Simulation summary

Task: estimate the DFT-PBEsol result for orthorhombic LuAlZrO5 (No. 38) (at a pressure of 6 GPa).
Answer: effective mass of electrons 0.63 mₑ

Task: estimate the rSCAN result for a free-standing 2D crystal of Ni2AsI.
Answer: magnetization M 0.45 μB/atom

Q: What does MACE-MPA-0 (machine-learned potential) give for rhombohedral Mg2TiHfO6 (No. 146)?
A: The K0 is 150 GPa.

Task: estimate the DFT-PBEsol result for FeCoPd2 (Fm-3m).
Answer: magnetization M 1.39 μB/atom

Q: What does MACE-MPA-0 (machine-learned potential) give for monoclinic Al2TaNbS8 (No. 5) (ε_biax = -3% in the (001) plane)?
A: The V/N is 27.0 A^3/atom.

Task: estimate the SevenNet-0 (machine-learned potential) result for tetragonal SrCa6Sn (No. 123).
Answer: K0 20 GPa

As measured, unstrained HfS3 (ZrSe3 type, P21/m) has an optical gap of 1.95 eV (diffuse reflectance spectroscopy).
Task: estimate the GW (G₀W₀@PBE) result for monoclinic HfS3 (hafnium trisulfide) (No. 11) (ε_biax = +4.5% in the (001) plane).
Answer: computed band gap Eg 2.06 eV

Experimentally, GeSe (Pnma) has a volume of 22.91 Å³/atom (diffraction).
Task: estimate the DFT (LDA) result for hexagonal GeSe (germanium selenide) (No. 186).
Answer: V/N 26.3 A^3/atom

Q: What does DFT-PBE give for tetragonal Ga4P2AsSb (No. 82) (ε_biax = +0.8% in the (110) plane)?
A: The hole effective mass (harmonic mean over directions) is 0.132 mₑ.

Q: What does DFT-PBEsol give for Sr2MnTeO6 (I4/m)?
A: The magnetization M is 0.50 μB/atom.

Q: What does MACE-MPA-0 (machine-learned potential) give for orthorhombic Fe2CoNi (No. 47) (under uniaxial strain of +0.5% in the [010] direction)?
A: The V/N is 11.5 A^3/atom.

Task: estimate the DFT (r2SCAN) result for InBNAs (R3m) (at 2 GPa).
Answer: electronic DOS in a window of about ±0.2 eV centered on the Fermi energy 0.146 states/eV per atom

Task: estimate the DFT-PBE result for Cr3CP (Cmcm).
Answer: maximum atom-resolved spin moment 1.110 μB

Q: What does optB88-vdW give for InNbS4 (P-6m2) (+2% uniaxial strain along [11-20])?
A: The electronic DOS in a window of about ±0.2 eV centered on the Fermi energy is 1.054 states/eV per atom, the total energy per atom referenced to zero strain is 1.613 meV atom⁻¹ and the longitudinal stress in uniaxial tension (+) or compression (−) is 1.241 GPa.

Q: What does DFT-PBE give for KLaTe2 (R-3m) (+1% uniaxial strain along [1-100])?
A: The computed direct band gap is 2.167 eV.

Q: What does DFT (r2SCAN) give for VCuCl2F (P2/m) (remark: not the ground state)?
A: The formation energy from the elements is -1.45 eV/atom.

Experiment gives SiO2 (P42/mnm) a formation enthalpy of -3.0207 eV/atom (stishovite, 298 K).
Task: estimate the DFT-PBE result for stishovite (SiO2) (P42/mnm).
Answer: formation energy from the elements -2.56 eV/atom

Task: estimate the PBEsol+SOC result for fcc tin.
Answer: electronic DOS in a window of about ±0.2 eV centered on the Fermi energy 0.528 states/eV per atom and average vF 14.88 10⁵ m/s

Q: What does DFT (LDA) give for orthorhombic PbSi3C2Ge2 (No. 35) (at a pressure of 5 GPa)?
A: The computed band gap Eg is 0.00 eV.

Task: estimate the DFT-PBEsol result for cubic Ca2AuAs (No. 225) (ε_biax = +3% in the (110) plane).
Answer: computed band gap Eg 0.00 eV

Task: estimate the DFT-PBEsol result for Zr2CN (P4/mmm) (+2.25% uniaxial strain along [100], other dimensions held) (remark: without LO-TO splitting).
Answer: highest phonon wavenumber at q = 0 (without LO–TO splitting) 520 cm⁻¹

Q: What does PBE+D4 give for a free-standing 2D crystal of GaSe (gallium selenide)?
A: The effective mass of electrons is 0.16 mₑ.

Q: What does DFT-PBE give for tetragonal ordered Ge0.5Si2.5N4 (No. 82)?
A: The computed band gap Eg is 3.56 eV.

Task: estimate the DFT-PBEsol result for trigonal Ru2Ir5Co5 (No. 156) ((0001) plane strained biaxially by -2.25%, remaining dimensions unchanged).
Answer: nearest-neighbor distance averaged over all atoms 2.500 angstrom, shortest center-to-vertex distance in the Ir coordination polyhedron 2.531 angstrom and longest Ir bond length in the first coordination shell 2.707 angstrom

Task: estimate the GFN1-xTB (tight binding) result for rhombohedral ordered Si0.5Ge0.25Sn0.25 (No. 160).
Answer: V/N 24.6 A^3/atom

Q: What does DFT-PBE give for hexagonal ordered Si0.5Sn0.5 (No. 186) (ε_biax = +1% in the (0001) plane)?
A: The V/N is 28.3 A^3/atom.

Q: What does DFT-PBEsol give for monoclinic CdMn2ZnTe4 (No. 8) (ε_biax = +1% in the (001) plane)?
A: The V/N is 31.0 A^3/atom.

Q: What does DFT-PBE give for tetragonal MnHgS2 (No. 115) (remark: not the ground state)?
A: The softest optical mode frequency at q = 0 (negative if unstable) is 43.94 cm⁻¹.

Q: What does SevenNet-0 (machine-learned potential) give for trigonal CrNiTe2 (No. 164) (under uniaxial strain of +3% in the [11-20] direction)?
A: The V/N is 20.4 A^3/atom.

Q: What does DFT (LDA) give for orthorhombic ordered Mg0.75Cd0.25F2 (No. 47)?
A: The V/N is 11.9 A^3/atom.

Task: estimate the SevenNet-l3i5 (machine-learned potential) result for tetragonal NiIrGe (No. 129).
Answer: C44 17.36 GPa, Poisson's ratio (Hill) 0.433, polycrystalline longitudinal sound velocity 4.770 km/s, polycrystalline transverse sound velocity 1.638 km/s and Debye temperature ΘD from the average sound velocity 233.0 K

Q: What does DFT-PBE give for orthorhombic Cd3SSeTe (No. 44) (ε_biax = +2% in the (001) plane)?
A: The total energy per atom referenced to zero strain is 2.830 meV atom⁻¹ and the mean biaxial stress (tension positive) is 0.800 GPa.